InScN₂ (P-3m1) by PBEsol -> reciprocal of the direction-averaged inverse hole effective mass 0.407 mₑ
LuNbO4 (P-4m2), at 12 GPa by r2SCAN -> cell parameter a 3.501 Å, unit-cell parameter c 5.192 Å, density 8.660 g cm⁻³, avg. NN distance rNN 2.062 Å, shortest Nb–neighbor distance in the first coordination shell 2.001 Å, first-shell Nb bond distance (max.) 2.001 Å
rock-salt ScN (Fm-3m) by SevenNet-l3i5 (machine-learned potential) -> mean atomic volume 11 Å³/atom [expt.: volume = 11.46 Å³/atom (diffraction)]
NiFeB₂ (Pmn2₁), -1.2% biaxial strain in the (001) plane by PET-MAD-S 1.6 (machine-learned potential) -> mean atomic volume 8 Å³/atom
CdPb₂I₆ (P3m1) by LDA -> me* 0.57 mₑ
Al₂AsSb (R3m), +6.75% shear strain between [1-100] and [0001] by PBEsol+D3(BJ) -> computed direct band gap 0.276 eV
SrSnSe2 (Imma) by PET-MAD-S 1.6 (machine-learned potential) -> incompressibility 48 GPa
Pb₂RbPBr₂ (P-6m2), +2% biaxial strain in the (0001) plane by GW (G0W0@PBE) -> computed direct band gap 0.454 eV
Fe₂PI (R-3m) by PBEsol -> cell parameter a 3.517 Å, unit-cell parameter c 17.23 Å, density 7.275 g cm⁻³, avg. NN distance rNN 2.368 Å
Zn₂Cd₃S₃Se₂ (Cm), +3.38% shear strain between [001] and [010] by PBEsol -> reciprocal of the direction-averaged inverse hole effective mass 0.255 mₑ, E_strained − E_unstrained 1.510 meV per atom, tangential stress 0.612 GPa
α-quartz SiO₂ (P3₁21), +1% uniaxial strain along [0001] by PBEsol -> E_strained − E_unstrained 0.273 meV per atom, axial stress under uniaxial loading (tensile positive) 0.908 GPa
LiInO2 (P4/mmm), started as P4mm by r2SCAN -> heat of formation -1.6 eV per atom